Simulation summary

crystal & symmetry & case & method & remark & calculated direct band gap [eV] & measured \\
\hline
Li$_5$SbO$_5$ & #12 & +3% uniaxial strain along [001] & DFT (PBE) & - & 2.529 & - \\
GaAlBN$_3$ & #156 & at 6 GPa & GW (G0W0@PBE) & - & 4.804 & - \\
WMoS$_2$Se$_2$ & #156 & - & DFT-LDA & - & 1.394 & WMoS2Se2 (alloy, P63/mmc): optical gap = 1.74 eV (nanostructure, UV-Vis absorbance) \\
Li$_2$CaSiO$_4$ & #121 & at 5 GPa & HSE06@PBE & - & 8.089 & - \\
CdMg$_2$ZnS$_3$Se & #8 & -1.2% biaxial strain in the (001) plane & PBE0@PBE & - & 3.767 & - \\
SnSi$_3$ & #156 & -0.8% biaxial strain in the (0001) plane & r2SCAN meta-GGA & doubtful: the gap is so narrow that the bands may be crossed or inverted & 0.439 & - \\
CdZn$_3$S$_4$ & #156 & +2.4% uniaxial strain along [0001], other dimensions held & PBEsol0 & - & 3.011 & Cd0.25Zn0.75S (alloy, P63mc): band gap = 3.2 eV (film, optical absorption) \\
monoclinic ordered In0.25Ga0.25Al0.5N & Cm, No. 8 & - & DFT (PBE) & - & 1.572 & - \\
Bi$_2$As$_4$Se$_6$Te$_3$ & - & atomically thin sheet & DFT-LDA & - & 0.700 & - \\
GeSc$_2$SeTe$_3$ & #44 & - & PBE0 & - & 1.565 & - \\
BN & #42 & +2% uniaxial strain along [010], other dimensions held & HSE06@PBE & - & 5.925 & BN (hexagonal (layered), P63/mmc): smallest direct gap = 6.42 eV (film, 300 K, photocurrent excitation spectroscopy) \\
PtTe$_2$ & - & atomically thin sheet & HSE06 hybrid DFT & - & 1.567 & - \\
Tl$_2$Y$_2$S$_3$O & #6 & -2% biaxial strain in the (001) plane & DFT (PBE) & - & 1.828 & - \\
α-quartz SiO$_2$ & #152 & +1% uniaxial strain along [0001] & PBE0@PBE & - & 8.717 & unstrained SiO2 (P42/mnm): optical gap = 8.75 eV (single crystal, 290 K, optical absorption threshold) \\
InGaSSe & - & atomically thin sheet, +2% uniaxial strain along a shortest lattice vector & HSE03 & - & 1.928 & - \\
GeSi$_3$ & #115 & - & HSE06 hybrid DFT & - & 1.232 & - \\